First-principles data

MACE-MPA-0 (machine-learned potential) gives MoGa (Cmcm) an atomic volume of 15 Å3/atom.

r²SCAN predicts that Hg5Cu (P4/mmm) (remark: without LO-TO splitting) has a highest-frequency Γ mode without LO–TO splitting of 121 cm⁻¹.

r2SCAN+D4 predicts that SiTeS (Ima2) (remark: doubtful: the cell and its end members may not have kept one structure) has an alloy formation enthalpy from the Ibam parent compounds SiS2 and SiTe2 of 32.62 meV atom⁻¹.

r²SCAN gives NaBeAs (P4/nmm) a direction-averaged hole mass mh (harmonic mean) of 0.307 m_e.

rVV10+SOC predicts that CsY2TlTe4 (P-6m2) has an enthalpy of formation of -1.2 eV atom⁻¹.

EV93 gives Li2YScSe2S2 (P2/m) an average ε∞ of 6.349 and a n∞ (orientational average) of 2.520.

CHGNet 0.3.0+D3(BJ) (machine-learned potential) gives rhombohedral arsenic tritelluride (-1.5% uniaxial strain along [0001]) an atomic volume of 27 Å3/atom. As measured, unstrained As2Te3 (C2/m) has a volume of 28.25 Å³/atom (diffraction).

HISS predicts that Ni2Ag3 (R-3m) (on the lattice of Pt2Ag3) has a computed band-gap energy of 0.0 eV.

r²SCAN gives WPt2 (Immm) (-2.25% uniaxial strain along [100], other dimensions held) (remark: without LO-TO splitting) a highest-frequency Γ mode without LO–TO splitting of 191 cm⁻¹.

HSE gives BeOsGe (I4mm) a computed band-gap energy of 1.0 eV.

GGA-PBEsol predicts that Sc2Zn (I4/mmm) (remark: without LO-TO splitting) has a highest-frequency Γ mode without LO–TO splitting of 187 cm⁻¹.

PET-MAD-S 1.6 (machine-learned potential) gives LiAuAl2S4 (I-4) an enthalpy of formation of -1.1 eV atom⁻¹.

GGA-PBEsol gives MgCd3Hg2Se6 (P3m1) (remark: without LO-TO splitting) a highest-frequency Γ mode without LO–TO splitting of 287 cm⁻¹.

GGA-PBEsol gives YGaOSe2 (P4/nmm) (on the lattice of YInOSe2) (remark: without LO-TO splitting) a highest-frequency Γ mode without LO–TO splitting of 480 cm⁻¹.

PET-OMat-S (machine-learned potential) gives YCuNiGe2 (I-4m2) an enthalpy of formation of -0.6 eV atom⁻¹.

r²SCAN predicts that Sr3MgGe2 (Pn-3m) has an enthalpy of formation of -0.5 eV atom⁻¹.

SevenNet-0 (machine-learned potential) gives LiTcF6 (Fm-3m) an enthalpy of formation of -2.3 eV atom⁻¹.

GGA-PBEsol predicts that Nb3C2P (P6_3/mmc) has a near-Fermi-level density of states (DOS, window half-width ≈ 0.4 eV) of 0.448 states/eV per atom, a Voigt–Reuss–Hill shear modulus of 158.8 GPa, an E_Hill of 397.4 GPa, a C11 of 434.4 GPa, a C12 of 138.9 GPa and a C13 of 206.8 GPa.

SevenNet-0 (machine-learned potential) gives Cu3Au-type HfPt3 (-2.25% biaxial strain in the (001) plane) a lowest zone-center optical phonon frequency (negative if imaginary) of 55.68 cm⁻¹.

HSE predicts that Ag2GeMoN4 (I-4) has a computed lowest direct bandgap of 1.900 eV.

GGA-PBEsol gives ordered Ge0.75Sn0.25C (Pm) (remark: without LO-TO splitting) a highest-frequency Γ mode without LO–TO splitting of 1113 cm⁻¹.

N12 gives Ca8AgAu3 (P422) an enthalpy of formation of -0.4 eV atom⁻¹.

r2SCAN+D3(BJ) predicts that Ba3CaSe4 (P4/mmm) (remark: doubtful: it includes the strain energy of another functional's geometry) has an enthalpy of formation of -2.3 eV atom⁻¹.

r²SCAN gives CaCuAs (P6_3/mmc) a unit-cell parameter a of 4.157 Å, a cell parameter along the c axis of 7.949 Å, a ρ of 4.984 g/cm3 and a mean distance to the closest neighbouring atom of 2.639 Å. When it is measured, a = 4.184 Å (X-ray diffraction).